According to PW91, InRu (Pm-3m) has a density of states within about 0.2 eV of the Fermi level of 1.139 states/eV per atom and a mean Fermi velocity of 3.692 10⁵ m/s.

According to PW91, ZrPtGe (F-43m) has a hole mass (harmonic mean over directions) of 0.373 m_e, a shear modulus (Hill average) of 58.56 GPa, a Young's modulus (Hill average) of 154.7 GPa, an elastic constant C11 of 201.4 GPa and an elastic constant C12 of 115.5 GPa.

According to PET-OMAD-S (machine-learned potential), TaNbN2 (Imm2) has a shear modulus (Hill average) of 196.2 GPa, a Young's modulus (Hill average) of 485.4 GPa, a Poisson's ratio (Hill average) of 0.237, a longitudinal speed of sound in a polycrystal of 6.958 km/s, a transverse speed of sound in a polycrystal of 4.084 km/s and an elastic Debye temperature of 612.5 K.

According to DFT-PBEsol, ordered Ga0.5Al0.5P (P3m1) has a lowest optical phonon at the zone centre (negative if imaginary) of 85.69 cm⁻¹, a mean electronic relative permittivity of 9.460 and a long-wavelength refractive index (mean over directions) of 3.076.

At the PBE+D3(BJ) level, A-La2O3 (+1.5% biaxial strain in the (0001) plane) shows an energy relative to the unstrained cell of 5.127 meV/atom and a mean in-plane stress, positive in tension of 3.317 GPa.

Measurements on BAs (F-43m) find a bulk modulus of 148 GPa (cubic). At the GFN1-xTB (tight binding) level, c-BAs shows a bulk modulus of 158 GPa.

According to DFT-PBEsol, Ba4ScSbTa2O12 (P4/mmm) (-1% uniaxial strain along [110]) has a volume of 14 Å³/atom.

According to MACE-MPA-0 (machine-learned potential), GdNiAl3 (I4mm) has a lowest optical phonon at the zone centre (negative if imaginary) of 89.99 cm⁻¹.

Measurements on Ga2Te3 (sphalerite, F-43m) find a density of 5.75 g/cm³. At the DFT (LDA) level, Ga2Te3 (Cc) shows a lattice constant a of 12.30 Å, a lattice constant b of 7.087 Å, a lattice constant c of 7.830 Å, a density of 5.889 g/cm³, a mean distance to the nearest neighbour of 2.582 Å and a β of the conventional cell of 120.3 °.

Experimentally, SiO2 (P3221) has a volume of 13.03 Å³/atom (diffraction). At the non-SCC DFTB (tight binding) level, quartz (SiO2) (P3221) shows a volume of 12 Å³/atom.

At the rigid-ion Morse (force field) level, ordered Mg0.5Zn0.5O (P3m1) (+1.6% uniaxial strain along [0001]) shows an energy relative to the unstrained cell of 0.743 meV/atom and a uniaxial stress, positive in tension of 1.331 GPa.

At the DFT-PBEsol level, ordered CdTe0.75Se0.25 (Pm-3m) shows a volume of 26 Å³/atom.

At the DFT-PBE level, FeCo5Pt6 (Cmmm) (+3% biaxial strain in the (001) plane, other dimensions held) shows a calculated band gap of 0.0 eV.

According to DFT-PBEsol, V2Ir3Cu3 (P-4m2) (at 5 GPa) has a volume of 13 Å³/atom.

According to MACE-MPA-0+D3(BJ) (machine-learned potential), LuYAl2O6 (P-3m1) has a lowest optical phonon at the zone centre (negative if imaginary) of 97.33 cm⁻¹.

According to DFT-r2SCAN, Ir3Si (Pm-3m) (on the lattice of Ni3Si) has a lowest optical phonon at the zone centre (negative if imaginary) of 183.4 cm⁻¹.

At the PET-OMat-S (machine-learned potential) level, ordered Na0.75Li0.25S (P3m1) (+1% biaxial strain in the (0001) plane) shows an energy relative to the unstrained cell of 0.937 meV/atom and a mean in-plane stress, positive in tension of 0.679 GPa.

Experiment gives CsBr (simple cubic, Pm-3m) at ambient pressure a melting point of 636 °C, or 909 K. According to DFT-r2SCAN, B2 CsBr (at 3 GPa) has a melting point of 1770 K.

According to PET-MAD-S 1.6 (machine-learned potential), VSiC2 (P3m1) has an elastic constant C44 of 81.20 GPa.

At the DFT (LDA) level, Ga3As2Sb (P3m1) (remark: doubtful: it includes the strain energy of another functional's geometry) shows a formation energy of -0.2 eV/atom.

According to DFT-r2SCAN, Ge2Al2O5 (P-3m1) (on the lattice of Ge2Ga2O5) has a calculated smallest direct gap of 1.087 eV.

At the CHGNet 0.3.0 (machine-learned potential) level, AgTlBi2O7 (I-4m2) (at 2.5 GPa) shows a volume of 15 Å³/atom.

At the PET-OMat-S (machine-learned potential) level, Hf4Zn3 (P6/mmm) shows a lowest optical phonon at the zone centre (negative if imaginary) of 62.05 cm⁻¹.

At the DFT-PBEsol level, Li2ZrWO6 (P4/m) (remark: doubtful) shows an electron effective mass of 0.63 m_e.